Simulation summary

Task: estimate the DFT (r2SCAN) result for NiPtAl4 (space group Pmmn) ((2+2) SL).
Answer: E_f -0.7 eV per atom

Q: What does r2SCAN+D3(BJ) give for Ga2Bi2SeS (space group P2/m) ((2+2) SL)?
A: The E_f is -0.4 eV per atom.

Task: estimate the BEEF-vdW result for CuInSeS (space group Pmm2) ((1+1) SL).
Answer: cell volume per atom 24 Å³ per atom

Task: estimate the hybrid DFT (HSE06) result for HfNbS2Te2 (space group P3m1).
Answer: density of states within about 0.4 eV of the Fermi energy 0.393 states/eV per atom

Task: estimate the DFT (LDA) result for NiSnBiSb (space group Pm) (1 + 1 superlattice).
Answer: density of states within about 0.4 eV of the Fermi energy 0.614 states/eV per atom

Q: What does LAK give for inverse Heusler Fe2CoSi (space group F-43m)?
A: The calculated bandgap energy is 0.0 eV.

Task: estimate the HISS result for cubic VC.
Answer: cell volume per atom 9 Å³ per atom
In the lab, it shows a volume of 9.14 Å³/atom (diffraction).

Q: What does DFT (PBEsol) give for TaW2 (space group Fd-3m)?
A: The cell volume per atom is 17 Å³ per atom.

Q: What does MS1 give for Co2Ni2SnSi (space group Pmc21) (1 + 1 superlattice)?
A: The spin polarization near the Fermi level is 6.22 % and the maximum atom-resolved spin moment is 1.261 μ_B.

Q: What does HSE12 give for a sheet of GaTeSiAs (double layer, interlayer rotation 180°, Te at the As top site)?
A: The calculated bandgap energy is 1.7 eV.

Q: What does DFT (r2SCAN) give for Ti6InSn (space group Pmm2) ((1+1) SL)?
A: The cell volume per atom is 18 Å³ per atom.

Q: What does DFT (LDA) give for a sheet of Co2AsTe2 (two layers, turned 180°, Te over Co)?
A: The density of states within about 0.2 eV of the Fermi energy is 0.622 states/eV per atom and the interlayer binding energy of the bilayer is 0.287 J/m^2.

Task: estimate the PBEsol+DMFT result for Rb2MnBr2Cl2 (space group Cmm2) ((2+2) SL) (remark: not the ground state).
Answer: largest long-lived d-shell local moment in the paramagnetic state 4.844 μ_B and max. d-shell μ_inst 4.859 μ_B

Q: What does rev-vdW-DF2 give for LiTlBr2Cl2 (space group Cm) ((1+1) SL) (remark: doubtful)?
A: The m_h* (harmonic average over directions) is 1.124 mₑ.

Task: estimate the DFT (PBEsol) result for Ba3Ca3S5 (space group C2/m) ((2+2) SL).
Answer: density of states within about 0.4 eV of the Fermi energy 0.391 states/eV per atom

Task: estimate the r2SCAN+D3(BJ) result for BiSeCl (space group P6_3mc).
Answer: E_f -0.8 eV per atom

Task: estimate the DFT (r2SCAN) result for Ca2HfTiSb4 (space group P2/m) ((1+1) SL).
Answer: density 6.044 g/cm3, mean distance to the closest neighbouring atom 2.936 Å, unit-cell parameter a 7.213 Å, b 4.153 Å, unit cell dimension c 7.661 Å and lattice angle β of the conventional cell 108.2 deg

Q: What does RPA@r2SCAN give for Nb2SiB (space group P6_3/mmc)?
A: The E_f is -0.6 eV per atom.

Task: estimate the DFT (PBEsol) result for Ba8PbGeP2 (space group P4/mmm) ((2+2) SL).
Answer: cell volume per atom 40 Å³ per atom

Q: What does MACE-MPA-0 (machine-learned potential) give for CrMoB3 (space group Amm2) ((1+1) SL)?
A: The E_f is -0.4 eV per atom.

Task: estimate the HSE06+D3 result for Ga2AlInSe2S2 (space group P3m1) (1 + 1 superlattice).
Answer: cell volume per atom 25 Å³ per atom

Q: What does WC give for Co2Al2SiGe (space group P4/nmm) ((2+2) SL)?
A: The density of states within about 0.4 eV of the Fermi energy is 0.525 states/eV per atom.

Task: estimate the DFT (r2SCAN) result for CsCl-type CoFe.
Answer: density of states within about 0.4 eV of the Fermi energy 0.458 states/eV per atom, spin polarization near the Fermi level -44.37 % and maximum atom-resolved spin moment 2.990 μ_B
Experiment gives it an ordered moment of 3 μB (B2, for Fe, ordered alloy, approximate value, polarised neutron diffraction).

Task: estimate the PET-MAD-S 1.6 (machine-learned potential) result for InGaV2O8 (space group P2) ((1+1) SL).
Answer: cell volume per atom 10 Å³ per atom